According to SevenNet-l3i5 (machine-learned potential), tetragonal Bi1 Nb1 O4 [I-4m2] (remark: without LO-TO splitting) has a highest zone-center phonon of 625 cm⁻¹. When Bi1 Nb1 O4 (Pnna) is measured, the highest zone-centre phonon is 894 cm⁻¹ (powder, Raman scattering at room temperature).

According to LDA, orthorhombic Al2 Ga1 P3 [C222] (-1% biaxial strain in the (010) plane) has a hole mass (harmonic mean over directions) of 0.292 m_e.

At the GGA-PBE level, Li2Pd3TeO8 [R-3m] shows a density of states within about 0.4 eV of the Fermi level of 0.467 states/eV per atom.

According to r²SCAN+rVV10, tetragonal Ge2 In1 O6 Ta1 [P4/mmm] (remark: without LO-TO splitting) has a highest zone-center phonon of 832 cm⁻¹.